## C8H10INO (P-1)
SevenNet-0+D3(BJ) (machine-learned potential) results
bulk modulus B$_{0}$: 14 GPa

## Fe$_{2}$AsTe (P6$_{3}$/mmc, no. 194)
GGA-PBEsol results
mass density: 8.720 g cm⁻³
⟨d$_{NN}$⟩: 2.448 angstrom
length of lattice vector a: 3.803 angstrom
lattice constant c: 9.556 angstrom
average Fe-site bond length (6 nearest neighbors): 2.510 angstrom

## MoP (P$\bar{6}$m2, no. 187), -1% biaxial strain in the (11-20) plane
PBEsol+DMFT results
calculated band-gap energy: 0.00 eV
experimental value: unstrained MoP (P-6m2): band gap 0 eV (a metal, no gap)

## Zr$_{3}$Ta$_{3}$In$_{2}$ (I4mm, no. 107)
r2SCAN+SOC results
V/N: 20.6 Å3/atom

## zinc-blende BeSe (F-43m)
GLLB-SC results
effective mass of electrons: 0.35 m₀

## TiCl3, sheet
r²SCAN results
electron affinity (EA): 5.11 eV

## dry ice (CO$_{2}$), at 1 GPa
DD-RSH-CAM results
calculated band-gap energy: 12.54 eV

## NbS$_{2}$ (R$\bar{3}$m, no. 166)
r2SCAN+rVV10 results
DOS near E$_{F}$ (about ±0.2 eV): 0.612 states/eV per atom
avg. Fermi velocity v$_{F}$: 4.404 10⁵ m/s

## Ir2SnPb7 (Cm), +1.5% biaxial strain in the (001) plane
GGA-PBEsol results
V/N: 26.0 Å3/atom

## TiNiSn (F-43m), on the lattice of ZrNiSn
GGA-PBEsol results
⟨d$_{NN}$⟩: 2.628 angstrom
average Ti-site bond length (4 nearest neighbors): 2.628 angstrom

## ordered In$_{0.5}$Ga$_{0.5}$Sb (P4/mmm, no. 123), +2% uniaxial strain along [110]
r²SCAN results
length of lattice vector a: 4.219 angstrom
mass density: 6.725 g cm⁻³
maximum first-shell bond length around antimony: 3.020 angstrom

## Pb$_{2}$ZnWO$_{6}$ (I4/m, no. 87), at 3 GPa
HSE results
length of lattice vector a: 5.580 angstrom
lattice constant c: 8.077 angstrom
mass density: 10.03 g cm⁻³
⟨d$_{NN}$⟩: 2.069 angstrom
shortest bond length from W to its first coordination sphere: 1.913 angstrom
maximum first-shell bond length around tungsten: 1.919 angstrom

## TaCr$_{2}$MnO$_{8}$ (Cm, no. 8)
r²SCAN results
ΔE$_{f}$: -2.37 eV atom⁻¹

## C$_{16}$H$_{11}$ISe (P1, no. 1)
r2SCAN+D3(BJ) results
V/N: 11.6 Å3/atom

## Sn$_{3}$S$_{2}$Te$_{4}$ (P3m1, no. 156), +4.5% uniaxial strain along [11-20], other dimensions held
r2SCAN+D3(BJ) results
remark: doubtful
E$_{strain}$: 12.73 meV atom⁻¹

## Mn$_{3}$PtPd$_{2}$ (P4/mmm, no. 123)
PET-OMat-S (machine-learned potential) results
remark: not the ground state
G$_{H}$: 45.65 GPa
Young's modulus E in the Hill approximation: 121.6 GPa
second-order elastic constant C$_{11}$: 168.8 GPa
second-order elastic constant C$_{12}$: 69.42 GPa
second-order elastic constant C$_{13}$: 117.1 GPa
second-order elastic constant C$_{33}$: 151.1 GPa